Computed values

anatase-type ZrO₂ (I4₁/amd), under biaxial strain of -1% in the (001) plane by LDA (VWN)+SOC -> theoretical smallest direct gap 4.147 eV; vs experiment: unstrained ZrO2 (monoclinic, P21/c): smallest direct gap 5.3 eV (electron energy loss spectroscopy)
SrPbSn₂O₆ (P4/mmm) by HSE03 -> theoretical smallest direct gap 3.277 eV
Ba2ScNbO6 (P4/mmm), on the lattice of Sr2ScNbO6 by BLYP -> theoretical smallest direct gap 0.692 eV
K₃InCl₆ (Fm3̄m) by LAK -> theoretical smallest direct gap 4.649 eV
ordered Cd₀.₅Zn₀.₅Se (R3m) by PBE0@PBE -> theoretical smallest direct gap 2.276 eV; vs experiment: Cd0.5Zn0.5Se (alloy, F-43m): band gap 2.1 eV (experimental value quoted from Adachi's 2009 compilation)
zinc-blende ZnS (F-43m), +2.4% biaxial strain in the (001) plane, other dimensions held by PBEsol0 -> theoretical smallest direct gap 3.476 eV; vs experiment: unstrained ZnS (sphalerite, F-43m): band gap 3.54 eV (298 K)
BiAlO3 (R-3c) by vdW-DF-cx -> theoretical smallest direct gap 2.578 eV
Ca₂WMoO₈ (C2), under biaxial strain of +1% in the (010) plane by PBE -> theoretical smallest direct gap 3.292 eV
trigonal Mg₃As₂ by HSE06@PBE -> theoretical smallest direct gap 1.655 eV; vs experiment: Mg3As2 (cubic, Ia-3): band gap 2.6 eV
KLaTi2O6 (P4/mmm), +3% uniaxial strain along [100] by LDA -> theoretical smallest direct gap 1.975 eV
MgZn4CdTe6 (C2) by PBE+D3 -> theoretical smallest direct gap 1.296 eV
ordered Hf₀.₅Zr₀.₅O₂ (P4̄m2) by PBE0 -> theoretical smallest direct gap 6.740 eV
S (P3₁21) by HSE06 -> theoretical smallest direct gap 3.138 eV
ScTaO₄ (Pc), under biaxial strain of -1% in the (010) plane by PBEsol -> theoretical smallest direct gap 3.154 eV
Na₂SeO (P6̄m2) by PBE+D3 -> theoretical smallest direct gap 0.321 eV
PbZrO₂Se (P4/mmm), external pressure of 15 GPa by PBE (remark: doubtful: the cell may not be fully relaxed) -> theoretical smallest direct gap 0.837 eV
Si (I-43m), +2.4% uniaxial strain along [001] by LDA -> theoretical smallest direct gap 1.175 eV; vs experiment: unstrained Si (Fd-3m): smallest direct gap 3.48 eV
zinc-blende CdTe (F-43m), +2% biaxial strain in the (111) plane by HSE06 -> theoretical smallest direct gap 1.237 eV; vs experiment: unstrained CdTe (F-43m): band gap 1.5 eV (bulk)
Ba2ZrTiO6 (P4/mmm) by HSE03 -> theoretical smallest direct gap 3.217 eV
cubic AgNbO₃, using the NaNbO₃ cell parameters by GW (G₀W₀@LDA) -> theoretical smallest direct gap 2.939 eV; vs experiment: unstrained AgNbO3 (Pbcm): band gap 2.8 eV (polycrystal, UV-vis absorption)
Ge4SSe3 (Pm), +3.6% uniaxial strain along [100] by LDA -> theoretical smallest direct gap 0.886 eV
rutile TiO₂, under biaxial strain of -3% in the (110) plane by GW (G₀W₀@PBE) -> theoretical smallest direct gap 3.451 eV; vs experiment: unstrained TiO2 (rutile, P42/mnm): smallest direct gap 3.2 eV
KCO₂ (Pbam), shear strain of +1.5% between the [010] and [001] directions by r2SCAN -> theoretical smallest direct gap 3.160 eV
InSbSe₂Te (R3m), using the BiSbSe₂Te cell parameters by GW (G₀W₀@PBE) -> theoretical smallest direct gap 1.167 eV